Computed values

Q: What does GGA-PBEsol give for La₃AuN₃ (space group P4/mmm) (+2.25% uniaxial strain parallel to [100])?
A: The volume is 18 Å³/atom.

Task: estimate the GGA-PBEsol result for Fe₃Al (triiron aluminide) (space group Fm-3m) (ε = +1.5% along [110], all other strain components zero).
Answer: orbital moment of the most magnetic element 0.056 μB, energy relative to the unstrained cell 2.408 meV/atom and uniaxial stress, positive in tension 5.047 GPa

Q: What does r²SCAN give for Sc2GeO5 (space group C2/c) (-1% uniaxial strain along [010])?
A: The volume is 13 Å³/atom.
When unstrained Sc2GeO5 (C2/c) is measured, the volume is 12.69 Å³/atom (diffraction).

Task: estimate the r²SCAN result for RaIrPtSe₆ (space group P312).
Answer: density of states within about 0.2 eV of the Fermi level 0.784 states/eV per atom

Task: estimate the MACE-MPA-0 (machine-learned potential) result for Rb₂K₂MgBi₂ (space group R-3m).
Answer: formation energy -0.3 eV/atom

Q: What does vdW-DF-cx give for MoIr₈ (space group I4/mmm) (remark: doubtful: it includes the strain energy of another functional's geometry)?
A: The formation energy is -0.2 eV/atom.

Q: What does GGA-PBEsol give for RuCo₃Ni (space group Imm2)?
A: The density is 10.21 g/cm³, the mean distance to the nearest neighbour is 2.431 Å, the lattice constant a is 2.514 Å, the lattice constant b is 3.503 Å, the lattice constant c is 12.43 Å and the mean distance from the Ru site to its 12 nearest neighbours is 2.513 Å.

Q: What does LAK give for La₂Pt₄Al₃Si (space group P-4m2) (remark: doubtful: it includes the strain energy of another functional's geometry)?
A: The formation energy is -1.2 eV/atom.

Task: estimate the r²SCAN result for CsBe4As3 (space group P4/mmm).
Answer: bulk modulus 50 GPa

Task: estimate the EAM (force field) result for Zr₄PtCu (space group I422).
Answer: shear modulus (Hill average) 20.92 GPa, Young's modulus (Hill average) 59.29 GPa, elastic constant C11 132.4 GPa, elastic constant C12 126.3 GPa, elastic constant C13 100.0 GPa and elastic constant C33 158.5 GPa

Task: estimate the PET-OMAD-S (machine-learned potential) result for ScGe₂ (scandium digermanide) (space group Cmcm) ((001) biaxial strain, ε = -0.8%).
Answer: volume 18 Å³/atom

Q: What does PET-MAD-S 1.6 (machine-learned potential) give for LiVTe₂ (space group P6₃/mmc)?
A: The formation energy is -0.6 eV/atom.

Task: estimate the GGA-PBEsol result for Cr₃Te₄ (space group R-3).
Answer: density of states within about 0.4 eV of the Fermi level 0.668 states/eV per atom

Q: What does r²SCAN give for V2Cr2Al5 (space group Immm) (+2% biaxial strain in the (001) plane, other dimensions held) (remark: doubtful)?
A: The theoretical band gap is 0.0 eV.

Task: estimate the MACE-MPA-0 (machine-learned potential) result for LiCdInSe₃ (space group Cm) (biaxially strained by +3% in the (010) plane, cell otherwise fixed).
Answer: energy relative to the unstrained cell 10.50 meV/atom and mean in-plane stress, positive in tension 1.861 GPa

Task: estimate the rVV10 result for C₁₆H₄₈Ge₄In₂P₂ (space group P-1).
Answer: volume 10 Å³/atom

Task: estimate the PET-MAD-S 1.6 (machine-learned potential) result for ordered In₂.₅Ga₀.₅Te₄ (space group I-4) (+3% uniaxial strain parallel to [001]).
Answer: volume 33 Å³/atom

Q: What does r²SCAN give for BaMoAsO6 (space group P-31m)?
A: The net magnetic moment is 0.1 μB/atom.

Task: estimate the SevenNet-l3i5 (machine-learned potential) result for YAuOTe (space group Cmme).
Answer: shear modulus (Hill average) 24.70 GPa, Young's modulus (Hill average) 66.36 GPa, Poisson's ratio (Hill average) 0.343, longitudinal speed of sound in a polycrystal 3.528 km/s, transverse speed of sound in a polycrystal 1.723 km/s and elastic Debye temperature 207.5 K

Task: estimate the r²SCAN+D3(BJ) result for C₈H₁₀ (space group P2₁/c) (2 GPa).
Answer: mean electron effective mass 1.77 m_e

Task: estimate the r²SCAN result for ScOF (scandium oxyfluoride) (space group R-3m).
Answer: theoretical smallest direct gap 4.955 eV

Q: What does PET-OMAD-S (machine-learned potential) give for ordered Cd₀.₂₅Hg₀.₇₅Te (space group I-42m) ((100) biaxial strain, ε = +2%)?
A: The energy relative to the unstrained cell is 2.426 meV/atom and the mean in-plane stress, positive in tension is 0.595 GPa.

Q: What does LAK give for LiScRhPt (space group F-43m)?
A: The formation energy is -0.9 eV/atom.

Task: estimate the mBEEF result for BaSrMgGa₂Sb₄ (space group Cm) (remark: doubtful: it includes the strain energy of another functional's geometry).
Answer: formation energy -0.6 eV/atom

Q: What does r²SCAN give for ordered In₀.₆Ga₀.₄Sb (space group I-4m2)?
A: The formation energy is -0.2 eV/atom.

Task: estimate the HSE result for MgS (magnesium sulphide) (space group Cmcm).
Answer: mean electron effective mass 0.50 m_e

Q: What does GGA-PBEsol give for ordered Ba₀.₅Sr₀.₅Zn (space group R3m)?
A: The elastic Debye temperature is 137.9 K.

Task: estimate the rMS-RPBEl result for Ca₃YTe₄ (space group Cmmm).
Answer: density of states within about 0.2 eV of the Fermi level 0.307 states/eV per atom

Q: What does GGA-PBEsol give for Zn₃InAlSe₆ (space group R3)?
A: The bulk modulus is 43 GPa.

Task: estimate the LDA result for MoVS4 (space group R3m) (remark: doubtful: the smearing may have much effect on the result).
Answer: net magnetic moment 0.0 μB/atom

Q: What does WC give for Ti₂W₂AgCu₅ (space group P4mm)?
A: The density of states within about 0.2 eV of the Fermi level is 0.548 states/eV per atom, the spin polarisation near the Fermi level is -1.69 % and the largest spin moment on one atom is 0.217 μB.

Q: What does MS0 give for MgHgSe2 (space group C2/m)?
A: The theoretical band gap is 0.0 eV.